Ti3BiTe [P21/m] / DFT-r2SCAN / volume 21.7 Å³/atom
LiGe3SbTe5 [Cm], nonmagnetic calculation / r²SCAN+rVV10 / volume 27.6 Å³/atom
MoAs2O7 [P21/c] / DFT-r2SCAN / volume 14.6 Å³/atom [expt.: volume 14.08 Å³/atom (293 K, diffraction)]
BeZnSi2As4 [I-4] / DFT-HSE06 / volume 20.2 Å³/atom
MgTi5Ga3 [P63/mcm] / DFT-r2SCAN / volume 16.2 Å³/atom
TmMg7 [I4/mmm] / DFT-r2SCAN / volume 23.6 Å³/atom
Pt15AgSi8 [I-4m2] / DFT-r2SCAN / volume 15.6 Å³/atom
ZrPd4Au4 [I4/mmm] / DFT-r2SCAN / volume 16.6 Å³/atom
brannerite-type ZnV2O6 [C2/m] / DFT-r2SCAN / volume 11.1 Å³/atom [expt.: ZnV2O6 (C2): volume 11.07 Å³/atom (diffraction)]
Sr3Ag4Al4 [Immm] / DFT-r2SCAN / volume 25.1 Å³/atom
Bi2SeS2 [Pnma], no spin / DFT-r2SCAN / volume 27.9 Å³/atom
Fe4RhAl2 [R-3m] / DFT-r2SCAN / volume 12.5 Å³/atom
LuAlO3 [Pnma] / DFT-r2SCAN / volume 9.9 Å³/atom
La4AsTe7 [P-4m2] / DFT-r2SCAN / volume 31.4 Å³/atom
BiSb3Te3 [R-3m] / r²SCAN+D4 / volume 33.2 Å³/atom
Li16Mn7HfTe8O48 [R3] / r²SCAN+U / volume 9.6 Å³/atom